PBE gives a PdNiGeSi(100) slab (Pmn2_1) (6.7 Å thick layer) a surface energy of 1.26 J/m2. r2SCAN gives antimony at the lead position (site 6 of 6) in Pb6SSe3Te2 (P3m1) (1-in-18 replacement) a substitution energy of 1.84 eV. PBE+D3(BJ) gives Nb2Se3SBr4 (Cm) (remark: doubtful) a static permittivity of 8.0. r2SCAN gives the (010) surface of TiSi (Cmmm) (8.2 Å film) a mean distance to the nearest neighbour of 2.639 Å, a distance between the film's outermost nuclei of 6.189 Å and a shortest distance between two atoms of 2.638 Å. PBEsol+D3(BJ) predicts that GaAlS3 (R-3) has a volume of 17.4 Å³/atom. In experiments on Ni2P (P-62m), the formation enthalpy is -44 kcal/mol (298 K). LDA predicts that Fe2P-type dinickel phosphide (remark: doubtful: it includes the strain energy of another functional's geometry) has an energy of formation of -0.55 eV/atom. PET-OMat-S (machine-learned potential) predicts that the (001) surface of MnP-type IrSi (Pnma) (6.3 Å film) has a surface energy of 1.93 J/m2. AM05 gives TiHfTaNbO8 (P-1) (remark: doubtful) an energy of formation of -3.02 eV/atom. PBEsol gives an ordered TiSi0.5Ge1.5(001) slab (P2/c) (4.3 Å thick layer) a surface energy of 1.67 J/m2. PW91 predicts that a LaSi2TaO8(100) slab (I-4m2) (6.9 Å thick layer) has an ionization energy of 7.19 eV. PET-MAD-S 1.6 (machine-learned potential) gives a SnGe4Si(11-20) slab (P3m1) (8.2 Å film with H-terminated surfaces) a surface energy relative to the bulk and H2 molecules of 0.350 J/m². PBEsol predicts that tantalum at the titanium position in Ba2ZrTiO6 (P4mm) (1-in-4 replacement) has a lattice constant a of 5.785 Å, a lattice constant c of 4.142 Å, a mean distance from the doped site to its 5 nearest neighbours of 1.992 Å and a change in volume per atom of 0.401 %. r2SCAN gives germanium at the silicon position (site 2 of 2) in NbTaTi2Si4 (Pmmm) (1-in-16 replacement) a density of states within about 0.4 eV of the Fermi level of 0.453 states/eV per atom. When bulk CrBr3 (R-3) is measured, the optical gap is 1.68 eV (4.2 K, optical absorption). vdW-DF2 gives a freestanding sheet of chromium(III) bromide (CrBr3) (R-3) (layer count 1) a calculated band gap of 1.48 eV. r2SCANh gives the (010) surface of TaVO5 (P21/m) (9.3 Å film) a calculated smallest direct gap of 2.381 eV. PBEsol gives an alpha-quartz germania(0001) slab (P3_121) (7.6 Å thick layer) an ionization energy of 8.23 eV. PBEsol predicts that Sn substituting for Al in wurtzite AlN (P63mc) (1 in 24) (remark: doubtful: it includes the strain energy of another functional's geometry) has a substitution energy of 5.64 eV. r2SCAN+D3(BJ) gives ordered In0.5Ga0.5Te (P6_3mc) a volume of 33.2 Å³/atom. r2SCAN gives lithium at the nickel position in L11 NiCu (25% Li substitution) (remark: doubtful) a density of states within about 0.4 eV of the Fermi level of 0.676 states/eV per atom. PBEsol gives ordered Si0.5Ge0.5 (P2_1/m) ((001) biaxial strain ε = +2% (a {110} plane of the underlying cubic structure)) a lattice constant a of 5.644 Å, a lattice constant b of 4.002 Å and a lattice constant c of 7.774 Å. LDA gives the (010) surface of PtPdSi2 (Pmc21) (5.9 Å film) a surface energy of 2.32 J/m2. When SrZn2Sb2 (P-3m1) is measured, a = 4.5, c = 7.716 Å (diffraction). PBE gives SrZn2Sb2 (P-3m1) a lattice constant a of 4.561 Å, a lattice constant c of 7.754 Å, a density of 5.491 g/cm³, a mean distance to the nearest neighbour of 2.860 Å and a shortest distance between two atoms of 2.734 Å. PBE gives arsenic at the silicon position in ordered Sn0.5Ge0.25Si0.25 (P-4m2) (1-in-8 replacement) a calculated gap between filled and empty levels of 0.000 eV. r2SCAN predicts that the neutral fluorine interstitial in K3Ta2NbO9 (P4/mmm) (30-atom cell, μ_i = μ_i(pure element)) has a defect formation energy of 0.77 eV. PBE predicts that manganese phosphide (MnP) (Pnma) has a density of states within about 0.2 eV of the Fermi level of 1.039 states/eV per atom. When LaCo5 (P6/mmm) is measured, the ordered moment is 1.6 μB (for Co, 293 K, time-of-flight neutron powder diffraction). r2SCAN gives CaCu5-type LaCo5 (P6/mmm) a density of states within about 0.4 eV of the Fermi level of 1.145 states/eV per atom, a spin polarisation near the Fermi level of -75.75 % and a largest spin moment on one atom of 1.686 μB. r2SCAN predicts that Al4Ta3NbO16 (Immm) has a mean electron mass of 0.96 m_e. PBE gives the (11-20) surface of VSiC2 (P3m1) (4.7 Å film) a density of states within about 0.2 eV of the Fermi level of 0.375 states/eV per atom. PBE gives a NiFe(10-10) slab (R-3m) (5.1 Å thick layer) a density of states within about 0.2 eV of the Fermi level of 1.109 states/eV per atom, a spin polarisation near the Fermi level of -67.06 % and a largest spin moment on one atom of 2.898 μB. PBE gives CrNbSe4 (P2/m) (remark: doubtful: it includes the strain energy of another functional's geometry) an energy of formation of -0.67 eV/atom. PBE gives K6NbSbSe8 (R3) a mean electron mass of 0.53 m_e. PBE predicts that nitrogen at the oxygen position (site 4 of 4) in KLaTi2O6 (Pmm2) (1-in-24 replacement) has a calculated widest gap near the Fermi level of 0.733 eV and a calculated gap between filled and empty levels of 0.413 eV.